Cd4As2Br3 (Pa-3): theory against experiment

Volume: calculated: optB88-vdW 28.97 Å³/atom; r²SCAN-L 29.21 Å³/atom; PBE 30.11 Å³/atom; revPBE 31.63 Å³/atom; HSE06+D3 27.37 Å³/atom; PBE0 29.44 Å³/atom; LDA 26.59 Å³/atom; vdW-DF3-opt2 28.35 Å³/atom; r2SCAN 28.73 Å³/atom; r²SCAN0 28.64 Å³/atom; revPBE+D3 27.42 Å³/atom; HSE06 29.56 Å³/atom; optB86b-vdW 28.34 Å³/atom; PBEsol 27.88 Å³/atom | lab: 27.95 Å³/atom (150 K, diffraction)
Lattice constant a: calculated: LDA 12.42 Å; BLYP 13.3 Å; r2SCAN 12.74 Å; r²SCAN+D4 12.67 Å; revPBE+D3 12.54 Å; r²SCAN0 12.73 Å; HSE06 12.86 Å; vdW-DF2 13.25 Å; PBE0 12.85 Å; r²SCAN+rVV10 12.62 Å; SCAN 12.7 Å; optB88-vdW 12.78 Å; PBEsol 12.61 Å; PBE 12.94 Å | lab: 12.625 Å (150 K, diffraction)